rhombohedral AlGaP₂ in R3m
functional: DFT-PBEsol
harmonic mean of the directional hole effective masses: 0.262 m_0

cubic boron arsenide in F-43m, (001) in-plane biaxial strain of +1.5%
functional: SCAN
harmonic mean of the directional hole effective masses: 0.220 m_0
ΔE vs. the undeformed cell: 5.653 meV/atom
average in-plane stress (tensile positive): 4.667 GPa

GaAlN2 in P3m1
functional: DFT-PBEsol
harmonic mean of the directional hole effective masses: 0.672 m_0
Voigt–Reuss–Hill shear modulus: 112.1 GPa
Young's modulus E in the Hill approximation: 282.4 GPa
c11: 361.7 GPa
c12: 133.1 GPa

zincblende hafnium carbide
functional: DFT-r2SCAN
remark: doubtful
harmonic mean of the directional hole effective masses: 0.736 m_0

delafossite CuAlO2 in R-3m
functional: DFT-PBEsol
remark: doubtful
harmonic mean of the directional hole effective masses: 2.012 m_0
experiment: hole mass 0.9 m_e (delafossite 3R, single crystal, in the basal plane, 300 K, ARPES)

defect chalcopyrite HgGa2Se4 in I-4
functional: WC
harmonic mean of the directional hole effective masses: 0.215 m_0

cubic Al₄AsP₃ in P-43m
functional: WC
harmonic mean of the directional hole effective masses: 0.309 m_0

GaB2N2P in P3m1, on the lattice of AlB2N2P
functional: DFT (LDA)
harmonic mean of the directional hole effective masses: 0.378 m_0